First-principles data

## In2Ga2AlP5 (I-4m2)
DFT-PBEsol results
static dielectric constant: 13

## Be2Zn2S3Se (#6)
DFT (r2SCAN) results
static dielectric constant: 8

## K4H2ClBr (P2/m)
DFT-PBEsol results
static dielectric constant: 7

## Bi2TlO4F (#12)
r²SCAN+D3(BJ)-ATM results
static dielectric constant: 38

## NbNO (#12)
DFT (r2SCAN) results
static dielectric constant: 54

## scheelite-type BaWO4 (#88), under 6 GPa pressure
DFT (r2SCAN) results
static dielectric constant: 9
expt.: BaWO4 (scheelite, I41/a) at ambient pressure: static permittivity = 8.1 (ceramic, at microwave frequency)

## RbNaCd2P2 (#99)
DFT (r2SCAN) results
remark: doubtful
static dielectric constant: 18

## Sn2OFBr (#67), shear strain of +5.4% between the [010] and [001] directions
r²SCAN+D3(BJ)-ATM results
static dielectric constant: 40

## CsNa2BiBr6 (#146)
DFT (r2SCAN) results
static dielectric constant: 8

## RbNaLiH3 (#44)
r²SCAN+D3(BJ) results
static dielectric constant: 16

## normal spinel MgAl2O4, +1% uniaxial deformation along [110]
DFT (r2SCAN) results
static dielectric constant: 8
expt.: unstrained MgAl2O4 (spinel, Fd-3m): static permittivity = 8.25 (0.03 K, coplanar waveguide resonator frequencies)

## LaPbSbO6 (#149)
DFT-PBEsol results
static dielectric constant: 16